Calculated properties

According to PBEsol+DMFT, sulvanite Cu3NbTe4 [P-43m] has a computed bandgap of 0.95 eV.
According to r2SCAN+D4, Cu3O [P-31m] (at 6 GPa) has a computed bandgap of 0.00 eV.
According to r²SCAN, Al₃GaInN₅ [Imm2, no. 44] (keeping the Sc₃GaInN₅ lattice) has a computed bandgap of 1.49 eV.
At the HSE level, Cs₂AgTlF₆ [Fm3̄m, no. 225] shows a computed bandgap of 2.35 eV.
At the PBEsol0 level, MgCd₂Se₂Te [Cmc2₁, no. 36] (keeping the MgZn₂Se₂Te lattice) shows a computed bandgap of 2.34 eV.
At the DD-PBE0 level, ordered Mo₀.₇₅W₀.₂₅Te₂ [P6̄m2, no. 187] shows a computed bandgap of 1.36 eV.
According to rSCAN, ordered PbGe₀.₄Si₀.₆ [Imm2, no. 44] (keeping the Sn₅Ge₂Si₃ lattice) has a computed bandgap of 0.00 eV.
According to DSH, ZrS₂ [R3̄m, no. 166] has a computed bandgap of 1.82 eV. As measured, ZrS2 (P-3m1) has a band gap of 1.82 eV.
According to DFT-LDA, NbSi₂ [Cmcm, no. 63] has a computed bandgap of 0.00 eV. In the lab, NbSi2 (P6222) shows a band gap of 0 eV (a metal, no gap).
According to GAM, Mg₂CuAgAl₂ [C2/m, no. 12] has a computed bandgap of 0.00 eV.
At the HSEsol level, SrPdZn₂In [Imm2, no. 44] shows a computed bandgap of 0.00 eV.
According to WC, Mg₂Zn₃CdS₂Se₄ [P1, no. 1] (-1.5% (100) biaxial strain) has a computed bandgap of 1.82 eV.
According to HSE, tetragonal CaWO₄ has a computed bandgap of 5.71 eV.
At the HSE level, MgInAlO₄ [R3m, no. 160] shows a computed bandgap of 4.31 eV.
At the HISS level, W₃Cr [Cmmm, no. 65] shows a computed bandgap of 0.00 eV.
According to GW (G₀W₀@r2SCAN), ordered MgS₀.₂Se₀.₈ [I4/mmm, no. 139] (+1.5% (001) biaxial strain) has a computed bandgap of 3.22 eV.
At the LAK level, Zr₃RhGa₅ [P6̄2m, no. 189] shows a computed bandgap of 0.00 eV.
According to HSE, ZnSe [P42/mnm] has a computed bandgap of 2.56 eV. In experiments on ZnSe (phase not stated), the band gap is 2.7 eV (300 K, direct; zincblende and wurtzite not distinguished).
At the HSE level, Ge₃C [R3̄m, no. 166] shows a computed bandgap of 0.00 eV.
At the DD-RSH-CAM level, Te4Sb3AsCl4 [Cm] (-3% biaxial strain in the (001) plane) shows a computed bandgap of 1.07 eV.
At the HSE level, Mg₅ZnO₆ [P6̄m2, no. 187] shows a computed bandgap of 4.39 eV.
At the GGA-PBEsol level, Cs₄RbCuO₂S [P4/mmm, no. 123] shows a computed bandgap of 0.87 eV.
According to HSE06+D3(BJ), In₂Sb₂SeSTe₄ [P2/m, no. 10] (keeping the Bi₂Sb₂SeSTe₄ lattice) has a computed bandgap of 0.00 eV.
According to r2SCAN+D3(BJ)-ATM, MgCd₃S₂Se₂ [R3m, no. 160] has a computed bandgap of 1.37 eV.